How well do first-principles methods describe Na3BiO4 (P2/c)?

Volume: calculated: MACE-MPA-0 (machine-learned potential) 13.73 Å³/atom; r²SCAN 12.95 Å³/atom; SevenNet-0 (machine-learned potential) 13.65 Å³/atom; GGA-PBE 13.66 Å³/atom; r²SCAN+rVV10 12.76 Å³/atom; GGA-PBEsol 13.14 Å³/atom; HSE 13.03 Å³/atom | expt.: 13.08 Å³/atom (diffraction)
Formation energy: calculated: GGA-PBEsol -1.446 eV/atom; r²SCAN+rVV10 -1.574 eV/atom; SevenNet-0 (machine-learned potential) -1.414 eV/atom; GGA-PBE -1.391 eV/atom; r²SCAN -1.527 eV/atom; HSE -1.346 eV/atom; MACE-MPA-0 (machine-learned potential) -1.514 eV/atom | expt.: -291 kcal/mol, or -1.58 eV/atom (formation enthalpy, 298 K)
Band gap: calculated: r²SCAN 1.66 eV; r²SCAN+rVV10 1.66 eV; G0W0 from r²SCAN 3.31 eV; PBE+D3 1.04 eV; HSE 2.59 eV; an optimally tuned hybrid with spin-orbit coupling 3.38 eV; r²SCAN+D3(BJ) 1.59 eV; LAK 1.43 eV; G0W0 with spin-orbit coupling 3.29 eV; GGA-PBE 1.07 eV; LDA 1.18 eV; QSGW 4.63 eV; HSE06, with r²SCAN's spin-orbit correction 2.61 eV; GGA-PBEsol 1.15 eV | expt.: 2.61 eV (monoclinic, powder)